First-principles data

| Crystal | Symmetry | Method | Result | experiment |
|---|---|---|---|---|
| Ca$_4$InSnN$_2$ | Amm2, no. 38 | r²SCAN | elastic tensor component C$_{44}$ 25.5 GPa; elastic tensor component C$_{55}$ 50.7 GPa; elastic tensor component C$_{66}$ 35.6 GPa | - |
| SrCaIrSi | R3m, no. 160 | r2SCAN+rVV10 | real relative permittivity (n² − k²) at 633 nm -1.2; imaginary part of the dielectric constant at a wavelength of 633 nm 8.6 | - |
| Ru$_2$NbIn | P4/mmm, no. 123 | r²SCAN | real relative permittivity (n² − k²) at 633 nm 25; imaginary part of the dielectric constant at a wavelength of 633 nm 33 | - |
| TlU(PO4)2 | P-3m1 | r2SCAN+U | volume 18 A^3/atom | - |
| TaFe$_5$Al$_4$ | P4/mmm, no. 123 | r²SCAN | intraband plasma frequency 2.17 eV; square root of the mean-square Fermi velocity 2.60 ×10⁵ m/s; interconnect figure of merit ρλ 30.0 ×10⁻¹⁶ Ω m²; minimum plasma frequency 1.69 eV; maximum Drude plasma frequency 2.37 eV; resistivity–mean free path product along the best axis 25.9 ×10⁻¹⁶ Ω m² | - |
| LaY$_3$Ga$_4$ | P4/mmm, no. 123 | r²SCAN | ρλ figure of merit along the worst transport axis 20.8 ×10⁻¹⁶ Ω m² | - |
| Y$_4$GaGeN | Cmcm, no. 63 | r²SCAN | ρλ figure of merit along the worst transport axis 144 ×10⁻¹⁶ Ω m² | - |
| AgSiF5 | No. 15 | r²SCAN | volume 14 A^3/atom | - |
| C$_4$H$_{12}$F$_3$FeN$_2$O$_4$S | P-1, no. 2 | r2SCAN+rVV10 | number of electrons in occupied 2p states per C atom 2.9; occupied C 2p band centre relative to the VBM -4.90 eV; number of electrons in occupied 2p states per O atom 4.9; occupied O 2p band centre relative to the VBM -2.82 eV; number of electrons in occupied 3p states per S atom 1.2; occupied S 3p band centre relative to the VBM -6.02 eV | - |
| PtCrO$_4$ | I4$_1$md, no. 109 | r²SCAN | T$_{Curie}$ 316 K; T$_{MF}$ 431 K; asymptotic Curie temperature 431 K; magnon band width 185 meV | - |
| RhZn15 | P-6m2 | r²SCAN | ρλ figure of merit along the worst transport axis 13.9 ×10⁻¹⁶ Ω m² | - |
| CaGa$_4$O$_7$ | Pmn2$_1$, no. 31 | r²SCAN | volume 14 A^3/atom | CaGa4O7 (C2/c): volume = 13.36 Å³/atom (diffraction) |
| BaRhCuSb2 | P4/nmm | r²SCAN | real relative permittivity (n² − k²) at 633 nm -2.3; imaginary part of the dielectric constant at a wavelength of 633 nm 11 | - |
| SrAu2In2 | P4/nmm | r²SCAN | calculated bandgap 0.0 eV | - |
| MgHfCuAu | F-43m, no. 216 | r²SCAN | volume 17 A^3/atom | - |
| LaYAl$_3$ | Cmcm, no. 63 | r²SCAN | dip position in the reflection spectrum 520 nm; minimum reflectance of the dip 45 % | - |
| LaNiRh | P-6m2, no. 187 | r²SCAN | perceptual lightness L* 81; redness (a*) 0.00; CIE 1976 b* coordinate 0.00; C* 0.00 | - |
| Ti5Cu | P-62m | r²SCAN | μ$_{0M}$ 0.15 T; spin polarization at E$_F$ -63 % | - |
| NpMoO$_4$(OH)$_2$ | P-1, no. 2 | r2SCAN+U | formation energy -2.1 eV atom⁻¹ | - |
| Rb$_2$WF$_8$ | Imm2, no. 44 | r²SCAN | average Bader charge of Rb 0.93 e; average Bader charge of W 3.49 e; average Bader charge of F -0.67 e | - |
| Sc$_2$NiPdSb$_2$ | Pm, no. 6 | r²SCAN | average Bader charge of Sc 1.58 e; average Bader charge of Ni -0.81 e; average Bader charge of Pd -1.15 e; average Bader charge of Sb -0.60 e | - |
| La$_4$ZnSe$_2$S | P2/m, no. 10 | r2SCAN+rVV10 | dip position in the reflection spectrum 440 nm; minimum reflectance of the dip 17 % | - |
| sodium manganese orthosilicate | Pc, no. 7 | r2SCAN+U shifted to the HSE06 gap | RI (long-wavelength limit) 1.61; ε$_∞$ 2.58; RI at 589 nm 1.63; long-wavelength Δn 0.012; birefringence value (Δn) at λ = 589 nm 0.013; constringence 45 | - |
| C4H9NaO7 | P-1 | r2SCAN+rVV10 shifted to the HSE06 gap | real part of the refractive index at 589 nm with the electric field 8° off the b axis 1.44; n(589 nm) at 12° from the a axis 1.56; refractive index at 19° from [001] at a wavelength of 589 nm 1.79 | - |